| Formula | Space group | Case | experiment | Functional | Remark | Result |
|---|---|---|---|---|---|---|
| 2H-WSe2 | P6_3/mmc | - | band gap = 1.2 eV (indirect) | GW (G0W0 from PBE) | - | calculated band gap 1.22 eV |
| BiSi3 | Im-3m | +2% biaxial strain parallel to (001) | - | r2SCAN meta-GGA | - | N(E) within ~0.2 eV of EF 0.536 states/eV per atom; strain-induced change in total energy 9.793 meV/atom; average in-plane stress (tensile positive) 3.664 GPa |
| ordered Cd0.5Hg0.5Se | R3m | -1% biaxial strain parallel to (0001) | - | r2SCAN meta-GGA | doubtful: the gap is so narrow that the bands may be crossed or inverted | calculated band gap 0.05 eV |
| Y2SiGeO7 | Cm | uniaxial strain ∥ [010]: -1% | - | HSEsol | - | calculated band gap 6.17 eV |
| ordered W0.5Mo0.5O3 | P2_1/m | - | - | rev-vdW-DF2 | - | calculated direct gap Eg,dir 1.971 eV |
| V2CN | P4/mmm | fixed Ti2CN cell | - | r2SCAN meta-GGA | doubtful | N(E) within ~0.2 eV of EF 0.893 states/eV per atom; mean Fermi speed 2.932 10⁵ m/s; spin polarization near the Fermi level 22.78 %; largest local spin magnetic moment μ_spin 1.157 Bohr magnetons |
| As2PCl | P3m1 | - | - | MACE-MPA-0 (machine-learned potential) | doubtful: it includes the strain energy of another functional's geometry | ΔEf -0.02 eV atom⁻¹ |
| MnTe | P6_3/mmc | +3% biaxial strain parallel to (11-20) | - | WC | doubtful | N(E) within ~0.2 eV of EF 0.273 states/eV per atom |
| lithium niobite (LiNbO2) | - | - | - | DFT-LDA | - | lowest ω_opt(Γ) (< 0 if imaginary) 77.56 1/cm |
| YBaCuMnO5 | P4mm | - | - | r2SCAN meta-GGA | - | magnetic moment 0.42 μB/atom |
| Al2AgCu | P-6m2 | - | - | DFT (PBEsol) | - | θD^el 322.2 K |
| PtTa2S4Se2 | - | two-dimensional crystal | - | SevenNet-l3i5 (machine-learned potential) | - | ΔEf -0.79 eV atom⁻¹ |
| CsGeBrI2 | P4/mmm | - | - | r2SCAN meta-GGA | - | ΔEf -1.14 eV atom⁻¹ |
| BiSbSeTe2 | C2/m | -0.8% biaxial strain parallel to (100) | - | rev-vdW-DF2 | - | strain-induced change in total energy 0.989 meV/atom; average in-plane stress (tensile positive) -0.569 GPa |
| ordered In0.5Ga0.5N | P-4m2 | - | - | DFT-LDA | - | volume 13.1 A^3/atom |
| ordered W0.5Mo0.5Se2 | P-6m2 | - | - | r2SCAN+D3(BJ) | - | unit cell dimension a 3.301 Å; unit-cell edge length c 13.04 Å; theoretical density 8.041 g/cm^3; mean NN distance 2.528 Å; shortest bond length from W to its first coordination sphere 2.531 Å; maximum first-shell W–neighbour separation r_max 2.531 Å |
| GeSiO4 | P21 | -1.6% biaxial strain in the (001) plane | - | MACE-MPA-0 (machine-learned potential) | - | volume 15.4 A^3/atom |
| Ba2BiTaO6 | R-3 | - | - | DFT (PBE) | - | ΔEf -2.64 eV atom⁻¹ |
| Li4MoO4 | I4/m | - | - | DFT (PBEsol) | - | magnetic moment 0.07 μB/atom |
| La2O2Se | P-3m1 | -3% biaxial strain parallel to (0001) | - | DFT (PBEsol) | - | strain-induced change in total energy 22.80 meV/atom; average in-plane stress (tensile positive) -6.263 GPa |
| ordered NaTa0.5Nb0.5O3 | R3 | +3% (0001) biaxial strain, out-of-plane dimension fixed | - | DFT (PBE) | - | lowest ω_opt(Γ) (< 0 if imaginary) 57.65 1/cm |
| BaPbSn2O6 | Amm2 | +1% (001) biaxial strain, out-of-plane dimension fixed | - | DFT (PBEsol) | - | me* 0.22 m_e |
| ordered Zn2Ge0.5Si0.5O4 | I-4 | uniaxial strain ∥ [100]: +1.5% | - | DFT (PBEsol) | doubtful | direction-averaged hole mass mh (harmonic mean) 3.106 m_e |
| LuNbSe4 | - | two-dimensional crystal | - | DFT (PBEsol) | - | calculated band gap 0.00 eV |
| In2GaAl3N6 | P3m1 | at 5 GPa | - | PBEsol+D3(BJ) | - | direction-averaged hole mass mh (harmonic mean) 0.649 m_e |
| Cu2Si | P6_3/mmc | at 6 GPa | - | PET-OMat-S (machine-learned potential) | - | volume 12.0 A^3/atom |
| LaH2F | P6/mmm | - | - | PET-OMAD-S (machine-learned potential) | - | volume 17.1 A^3/atom |
| L10 TiAl | - | - | TiAl (γ, P4/mmm): shear modulus = 70.1 GPa, Young's modulus = 170 GPa (approximate value), Poisson's ratio = 0.238 | DFT (PBEsol) | - | N(E) within ~0.2 eV of EF 0.917 states/eV per atom; mean Fermi speed 3.657 10⁵ m/s; Hill shear modulus 71.05 GPa; Hill-averaged Young's modulus 178.2 GPa; Poisson's ratio (Hill) 0.254; longitudinal sound velocity vl (polycrystalline) 7.392 km s⁻¹ |
| Ba2HfMnO6 | P4/mmm | fixed Ba2TiMnO6 cell | - | DFT (PBE) | doubtful | N(E) within ~0.2 eV of EF 0.139 states/eV per atom; spin polarization near the Fermi level 96.69 % |
| fluorite-type CoSi2 | Fm-3m | uniaxial strain ∥ [111]: -3% | unstrained CoSi2 (Fm-3m): volume = 12.87 Å³/atom (diffraction) | PW91 | - | volume 12.8 A^3/atom |
| Cu3Al5 | Pm | - | - | DFT (PBEsol) | - | N(E) within ~0.2 eV of EF 0.301 states/eV per atom |
| WSeTe | - | two-dimensional crystal | - | DFT (PBE) | - | mean NN distance 2.611 Å; distance between the outermost atomic planes 3.673 Å; unit cell dimension a 3.441 Å; length of lattice vector b 5.945 Å; average distance from the W site to its 6 nearest neighbors 2.647 Å |